When Hf6CrOsRu4 (space group Immm) is calculated with PET-OMat-S (machine-learned potential), the atomic volume is 17.1 Å^3/atom.

When Ti2Mo8AlNi (space group P-1) (pressure: 3 GPa) is calculated with EAM (force field), the atomic volume is 15.5 Å^3/atom.

When InGa3As2Sb2 (space group Pmm2) is calculated with PET-OMat-S (machine-learned potential), the atomic volume is 28.3 Å^3/atom.

We ran PBEsol on Pb4ZnSeTe4 (space group Cm) and found that its atomic volume is 30.9 Å^3/atom.

We ran GFN1-xTB (tight binding) on Sn3GeSi8 (space group Cm) (-2.25% axial strain in the [001] direction) and found that its atomic volume is 25.9 Å^3/atom.

We ran PET-MAD-S 1.6+D3(BJ) (machine-learned potential) on Nb3VO10 (space group Pm) and found that its atomic volume is 13.5 Å^3/atom.

When C8H4N2 (space group P2_1/c) (pressure: 0.5 GPa) is calculated with HSE06+D3, the atomic volume is 10.9 Å^3/atom. When C8H4N2 (P21/c) at ambient pressure is measured, the volume is 11.77 Å³/atom (293 K, diffraction).

We ran PET-OMAD-S (machine-learned potential) on MAX-phase niobium gallium carbide and found that its atomic volume is 14.2 Å^3/atom.

We ran HSE06+D3(BJ) on C16H4F6P2S2 (space group P-1) and found that its atomic volume is 12.5 Å^3/atom.

When Mo2CrNiN (space group P4/mmm) is calculated with MACE-MPA-0 (machine-learned potential), the atomic volume is 12.5 Å^3/atom.

We ran PET-OMAD-S+D3(BJ) (machine-learned potential) on monoclinic benzene (C6H6) (space group P21/c) (at 1.5 GPa) and found that its atomic volume is 7.9 Å^3/atom. In the lab, C6H6 (P21/c) at ambient pressure shows a volume of 8.51 Å³/atom (296 K, diffraction).

We ran Stillinger-Weber (force field) on ordered Cd0.25Hg0.75Te (space group I-42m) ((100) plane strained biaxially by +1%) and found that its atomic volume is 34.0 Å^3/atom.

We ran vdW-DF2 on AgBGeSe4 (space group I-4) and found that its atomic volume is 26.2 Å^3/atom.

We ran MACE-MPA-0 (machine-learned potential) on Mn2V2Cr3Ru (space group Pmmm) and found that its atomic volume is 12.6 Å^3/atom.

When TaIr7 (space group Fm-3m) is calculated with PET-MAD-S 1.6 (machine-learned potential), the atomic volume is 14.6 Å^3/atom.

We ran SOGGA on ZrNi2In5 (space group I4/mmm) and found that its atomic volume is 18.1 Å^3/atom.

When NbAlN (space group P4/nmm) is calculated with r²SCAN+rVV10, the atomic volume is 12.3 Å^3/atom.

When Fe2Pt3Mn2 (space group C2/m) is calculated with MACE-MPA-0 (machine-learned potential) (remark: not the ground state), the atomic volume is 14.2 Å^3/atom.

When Al5Ga3P4As4 (space group P1) is calculated with PBEsol, the atomic volume is 17.3 Å^3/atom.

When Lu2Cu2SrPbS6 (space group Amm2) (-0.75% axial strain in the [100] direction) is calculated with MACE-MPA-0 (machine-learned potential), the atomic volume is 21.1 Å^3/atom.

When Zr3Si (space group Pmmn) is calculated with MACE-MPA-0 (machine-learned potential), the atomic volume is 19.7 Å^3/atom.

We ran HSE06 on tetragonal Nb5Ge3 ((100) plane strained biaxially by +1%) and found that its atomic volume is 16.8 Å^3/atom.

When Re2SSeTe2 (space group R3m) is calculated with r²SCAN+rVV10, the atomic volume is 22.2 Å^3/atom.

When Ti5Pb3 (space group P63/mcm) (+2.4% uniaxial strain along [0001]) is calculated with PBEsol, the atomic volume is 19.8 Å^3/atom.

When RbKNaSb (space group P6_3mc) is calculated with PBEsol, the atomic volume is 38.4 Å^3/atom.

When Sc2AuAl4Ge2 (space group I4/mmm) is calculated with PBEsol, the atomic volume is 18.0 Å^3/atom.

When Cu2Ag (space group I4/mmm) is calculated with PBEsol, the atomic volume is 13.2 Å^3/atom.

When SnTaMoS6 (space group P3m1) is calculated with r²SCAN+rVV10, the atomic volume is 20.1 Å^3/atom.

We ran MACE-MPA-0 (machine-learned potential) on Cu2HfSSe2 (space group C2/m) and found that its atomic volume is 20.8 Å^3/atom.

We ran r²SCAN+D3(BJ)-ATM on Mg2CdY3Cu3 (space group Amm2) ((001) plane strained biaxially by -0.75%) and found that its atomic volume is 20.6 Å^3/atom.

We ran rev-vdW-DF2 on NbWS5 (space group P21/m) and found that its atomic volume is 19.0 Å^3/atom.

We ran PBEsol on TaPt5 (space group C2/m) and found that its atomic volume is 15.3 Å^3/atom.